Computed values

CdTiH3F3 (Pmmm), -2.4% uniaxial strain along [010] | SevenNet-0 (machine-learned potential) | total energy per atom referenced to zero strain: 5.423 meV atom⁻¹ | axial stress under uniaxial loading (tensile positive): -4.157 GPa
NbNCl (Pmn21) | SevenNet-0 (machine-learned potential) | V/N: 22.8 Å^3/atom
TiSiO4 (I41md), -1.5% (100) biaxial strain | LDA | calculated direct band gap: 1.453 eV
Ru4PbSi3 (R3) | MACE-MPA-0 (machine-learned potential) | compression modulus: 152 GPa
Mo4S6TeSe, ultrathin sheet, +1.5% in-plane biaxial strain | GGA-PBE (remark: doubtful) | IP: 5.95 eV
AgCrGe2O6 (C2/c) | PBE+U | maximum local spin moment: 2.940 Bohr magnetons
TiZn (P-6m2) | GGA-PBEsol | calculated E_gap: 0.00 eV
K2SeBr6 (Fm-3m) | rSCAN (remark: doubtful) | harmonic mean of the directional hole effective masses: 1.069 m₀
SrCaHfZrO6 (F-43m) | revTPSS | m_e*: 0.49 m₀
CdMnTe2 (P3m1) | r²SCAN+rVV10 (remark: not the ground state) | magnetic moment per atom: 1.25 μ_B/atom
8H-ZnS (P63mc), -1.6% biaxial strain in the (0001) plane | PET-OMAD-S (machine-learned potential) | V/N: 18.8 Å^3/atom; vs lab value: unstrained ZnS (8-layer polytype, P63mc): volume = 19.71 Å³/atom (diffraction)
MgZnO2 (C2/m), at 10 GPa | r²SCAN+D3(BJ)-ATM | V/N: 9.0 Å^3/atom